Simulation summary

r²SCAN+rVV10 run on MnPtNi4 [Cmmm], uniaxial strain ε = +1.5% along [100] finished: calculated energy gap = 0.0 eV
B3PW91 run on MoWO6 [P4/n] finished: calculated energy gap = 2.0 eV
M06-2X run on rhombohedral tricalcium silicate [R3m], uniaxial strain ∥ [0001]: +1%, transverse dimensions constant finished: calculated energy gap = 7.1 eV
HSE06 run on Cd2Hg2ZnS5 [I-4m2], -1.5% biaxial strain in the (001) plane, other dimensions held finished: calculated energy gap = 1.5 eV
HLE17 run on YScInN3 [I4mm] finished: calculated energy gap = 1.1 eV
LDA run on Sn2ZrF8 [C2/m], (001) biaxial strain, ε = +1.2% finished: calculated energy gap = 3.8 eV
DD-r²SCANH run on Au2AlBSe4 [I-4] finished: calculated energy gap = 1.3 eV
PBE0 run on ordered In0.25Al0.75Sb [P3m1], +3% biaxial strain parallel to (11-20), zero out-of-plane strain finished: calculated energy gap = 1.6 eV
LDA run on BaY2S3 [P-3m1] finished: calculated energy gap = 0.0 eV
PBEsol run on Fr2SbIBr4 [I4mm] finished: calculated energy gap = 2.4 eV
HSE06 run on BaSbO3 [C2/m], using the BaBiO3 cell parameters finished: calculated energy gap = 1.6 eV; vs experiment: unstrained BaSbO3 (breathing-distorted cubic perovskite, Fm-3m): smallest direct gap = 2.54 eV (powder, 300 K, diffuse reflectance spectroscopy)
DD-RSH-CAM run on Al3PAsSb [C2221], at 4.5 GPa finished: calculated energy gap = 1.8 eV